[MACE-MPA-0+D3(BJ) (machine-learned potential)] hexagonal Sc₂ZnSnO₆ (#187) (remark: without LO-TO splitting): highest zone-center phonon = 653 cm-1
[PBE+D4] trigonal Te (#152), (0001) plane strained biaxially by -2.4% (remark: without LO-TO splitting): highest zone-center phonon = 125 cm-1 [experiment: unstrained Te (crystalline tellurium (helical chains), P3121): highest zone-centre phonon 144 cm⁻¹ (Raman spectroscopy)]
[DFT-PBE] tetragonal ordered Mg₀.₇₅Zn₀.₂₅O (#123) (remark: without LO-TO splitting): highest zone-center phonon = 591 cm-1
[DFT-r2SCAN] rock-salt YAs (Fm-3m), at 1.5 GPa (remark: without LO-TO splitting): highest zone-center phonon = 183 cm-1
[optB86b-vdW] cubic BaHg (#221), +2% (001) biaxial strain, out-of-plane dimension fixed (remark: without LO-TO splitting): highest zone-center phonon = 70 cm-1
[PET-OMAD-S (machine-learned potential)] Ge11Si3 (Cm) (remark: without LO-TO splitting): highest zone-center phonon = 389 cm-1
[DFT-PBE] tetragonal ordered HgSe₀.₄Te₀.₆ (#119) (remark: without LO-TO splitting): highest zone-center phonon = 143 cm-1
[EAM (force field)] monoclinic CoPt₂Cu (#10) (remark: without LO-TO splitting): highest zone-center phonon = 248 cm-1